{"compound": "MgZnPdO₄", "space_group": "Imma, No. 74", "method": "HSE06", "electronic part of the relative permittivity (εel)": 5.15, "refr. index": 2.27, "birefringence δ": 0.438, "electronic zero-frequency reflectivity R(0)": 0.151, "electronic polarisability [Å³ per formula unit]": 10.5}
{"compound": "Pt₆Si₅", "space_group": "P2₁/m, No. 11", "system": "at 600 K", "method": "r²SCAN", "frequency ω at which the normalized cumulative κL of 100 nm grains reaches 50% [1/cm]": 44, "frequency ω at which the normalized cumulative κL of 100 nm grains reaches 90% [1/cm]": 116}
{"compound": "cubic BaBiO₃", "space_group": "Fm-3m, No. 225", "method": "r²SCAN", "DOS(EF) (with SOC) [per eV per atom]": 0.04}
{"compound": "Zn₂GeSiN₄", "space_group": "I-4, No. 82", "method": "r²SCAN", "Zn-projected mean phonon frequency [1/cm]": 190, "Ge-projected mean phonon frequency [1/cm]": 285, "Si-projected mean phonon frequency [1/cm]": 524, "N-projected mean phonon frequency [1/cm]": 621}
{"compound": "CsCrP₂O₇", "space_group": "P2₁/c, No. 14", "system": "at 300 K", "method": "r2SCAN+U", "grain-interior phonon thermal conductivity parallel to a at 100 nm grain size [W/m·K]": 1.4, "intragranular κ_lat along the b axis (grain size 100 nm) [W/m·K]": 1.3, "c-axis lattice thermal conductivity of a single 100 nm grain [W/m·K]": 1.6}
{"compound": "iron pyrite (FeS₂)", "method": "r²SCAN", "remark": "without LO-TO splitting", "top zone-centre optical mode [1/cm]": 448, "expt.": "highest zone-centre phonon = 430 cm⁻¹ (pyrite, cubic, single crystal, 300 K, micro-Raman)"}
{"compound": "MgZrNi2Sb2", "space_group": "I-42d", "method": "r²SCAN", "electronic part of the relative permittivity (εel)": 18.6, "phonon contribution to the static permittivity": 4.94, "refr. index": 4.32, "birefringence δ": 0.065, "electronic zero-frequency reflectivity R(0)": 0.389, "electronic polarisability [Å³ per formula unit]": 22.9}
{"compound": "Ca6GeO8", "space_group": "Fm-3m", "system": "electrons", "method": "r2SCAN with spin–orbit coupling", "600 K Seebeck coefficient when doped to 1e+18 carriers per cubic centimeter [uV/K]": -474, "600 K Seebeck coefficient when doped to 1e+19 carriers per cubic centimeter [uV/K]": -279, "600 K Seebeck coefficient when doped to 1e+20 carriers per cubic centimeter [uV/K]": -110}